Computed values

formula  space group  system  functional  remark  result  measured
Li/Zr co-doped rocksalt GaN with 2.08% Li and 4.17% Zr on the cation sites  -  zero pressure, one Ga45Zr2LiN48 SQS  r2SCAN+rVV10  not checked against measurements  a-axis lattice constant 4.234 Å  -
anatase (TiO2)_16 containing 1 substitutional Te at Ti positions  -  sp. gr. P-4m2, zero applied stress, in the ideal anatase basis with b ≥ a  DFT-PBEsol  not checked against measurements; functionals give different space groups  a-axis lattice constant 3.794 Å; b lattice parameter 3.794 Å; unit-cell dimension c 9.644 Å; V per formula unit 34.70 Å³  -
polar orthorhombic Hf0.5Zr0.5O2 (space group Pca2_1) with 12.5% of the cations replaced by Gd and 12.5% by Ta  -  zero pressure, one Hf12Zr12Gd4Ta4O64 SQS  r2SCAN+rVV10  not checked against measurements  a-axis lattice constant 5.271 Å; unit-cell parameter b 5.071 Å; cell length c 5.094 Å  -
8-formula-unit SrTiO3 perovskite supercell with 1 Ta substituted for Ti and 1 N for O  -  lowest-energy config. found, stress = 0, SG P1, pseudocubic a ≤ b ≤ c  r2SCAN+rVV10  not checked against measurements  a-axis lattice constant 3.897 Å; b lattice parameter 3.898 Å; unit-cell dimension c 3.954 Å; V per formula unit 60.05 Å³; ⟨B–X–B⟩ angle (B = octahedral cation, X = bridging anion) 171.2 degrees  -
Mg/Mo co-doped rocksalt AlN with 25% Mg and 8.33% Mo on the cation sites  -  zero pressure, one Al32Mg12Mo4N48 SQS  DFT (LDA)  not checked against measurements  a-axis lattice constant 4.108 Å  -
rutile TiO2 with 2 Lu_Ti and 1 V_O per 12-f.u. cell  -  most stable configuration found, fully relaxed, Pm symmetry, ideal rutile axes, a ≤ b  DFT-PBEsol  not checked against measurements; the rutile cell can't hold a distortion that may lower it  a-axis lattice constant 4.666 Å; b lattice parameter 4.666 Å; unit-cell dimension c 3.050 Å; V per formula unit 33.14 Å³; largest deviation of α, β or γ from 90° 3.6 degrees  -
polar orthorhombic ZrO2 (space group Pca2₁)  -  (001) film, equibiaxial strain +1% (tensile positive)  DFT-PBEsol  not checked against measurements  a-axis lattice constant 5.309 Å; unit-cell parameter b 5.101 Å; cell length c 5.039 Å  -
perovskite-type BaTiO3  -  SG R3m, σ_ij = 0, pseudocubic a ≤ b ≤ c  DFT-PBEsol  -  a-axis lattice constant 3.990 Å; b lattice parameter 3.990 Å; unit-cell dimension c 3.991 Å; V per formula unit 63.53 Å³  -
B3-type GaN with cation-site occupancies of 4.17% Mg and 2.08% Nb  -  zero pressure, one Ga45Mg2NbN48 SQS  DFT-PBEsol  not checked against measurements  a-axis lattice constant 4.514 Å  -
rock-salt-structured MgO with Mg-site Be substitution (8 in 16 f.u.)  -  one special quasirandom structure, stress-free, space group P1, pseudo-cubic axes ordered a ≤ b ≤ c  DFT (LDA)  not checked against measurements; the rock-salt cell is probably only metastable  a-axis lattice constant 4.034 Å; b lattice parameter 4.048 Å; unit-cell dimension c 4.224 Å; V per formula unit 17.21 Å³; largest deviation of α, β or γ from 90° 3.2 degrees  -
wurtzite AlN alloyed with Y at 25% of cation sites, where Y-containing and Y-free basal cation planes alternate  -  no applied stress or strain, modeled with an Al36Y12N48 cell  DFT-HSE06  not checked against measurements  a-axis lattice constant 3.282 Å; cell length c 5.178 Å  -
vacancy-compensated Hf-doped zinc-blende AlN (Hf on 6.25% and vacancies on 2.08% of cation sites)  -  zero pressure, one Al44Hf3N48 SQS  r2SCAN+rVV10  not checked against measurements  a-axis lattice constant 4.404 Å  -
orthorhombic Li2BaSi  Pmmn  b > c > a  DFT-r2SCAN  -  cell parameter a 4.665 Å; b-axis lattice constant 6.727 Å; cell length c 6.310 Å  a = 4.74, b = 6.75, c = 6.25 Å (diffraction, on the paper's own axes)
wz-AlN:Zn,Ta with 16.7% Zn and 8.33% Ta as percentages of all cation sites  -  zero pressure, one Al36Zn8Ta4N48 SQS  DFT (LDA)  not checked against measurements  a-axis lattice constant 3.140 Å; cell length c 5.005 Å  -
Y3Pd4  R-3  -  DFT-r2SCAN  -  unit-cell parameter a referred to hexagonal axes 13.204 Å; lattice parameter c (hexagonal setting) 5.725 Å  -
Pca2₁ Hf0.5Zr0.5O2 with 6.25% Sn on the cation sites  -  zero pressure, one Hf15Zr15Sn2O64 SQS  DFT (LDA)  not checked against measurements  a-axis lattice constant 5.201 Å; unit-cell parameter b 4.996 Å; cell length c 5.017 Å  -